Simulation summary

[r²SCAN] Cu3Au-type Zn3Ti: N(E) within ~0.2 eV of EF = 0.739 states/eV per atom, average Fermi velocity = 3.849 10⁵ m/s
[PET-OMat-S (machine-learned potential)] TiBiFe2O6 (R3), -2.25% uniaxial strain along [11-20]: strain-induced change in total energy = 2.860 meV per atom, uniaxial normal stress (compression negative) = -3.339 GPa
[PW91] cobalt hafnium zirconium silicide (Co4HfZrSi4) (Cmmm, orthorhombic): N(E) within ~0.2 eV of EF = 0.541 states/eV per atom
[Stillinger-Weber (force field)] wurtzite zinc selenide, +1.5% biaxial strain in the (0001) plane, other dimensions held: strain-induced change in total energy = 4.716 meV per atom, ⟨σ∥⟩ (tension positive) = 2.215 GPa
[WC] silver selenide (Pn-3m, cubic) (remark: without LO-TO splitting): highest Γ-point phonon frequency = 275 cm-1
[B3LYP] ordered Sn0.5Si0.5O2 (C222_1, orthorhombic): calculated energy gap = 5.07 eV
[LDA] ordered SnS0.5Se0.5, isolated sheet: E_vac − E_VBM = 4.57 eV
[SCAN] ZrHfSi2O8 (Amm2, orthorhombic) (remark: doubtful: it includes the strain energy of another functional's geometry): formation energy from the elements = -2.94 eV per atom
[MACE-MPA-0 (machine-learned potential)] magnesium dititanate (Pmmn, orthorhombic): formation energy from the elements = -3.02 eV per atom; vs expt.: MgTi2O5 (Cmcm): formation enthalpy = -2509 kJ/mol (298 K, NIST-JANAF thermochemical tables)
[PBEsol] wurtzite beryllium sulfide, at 20 GPa: ε(0) = 6.8
[HSEsol] tin zinc oxide (SnZnO2) (P4mm, tetragonal), at 4.5 GPa: calculated energy gap = 1.41 eV
[PBE] ordered Sn0.25Ge0.75 (R3m, rhombohedral): N(E) within ~0.2 eV of EF = 0.076 states/eV per atom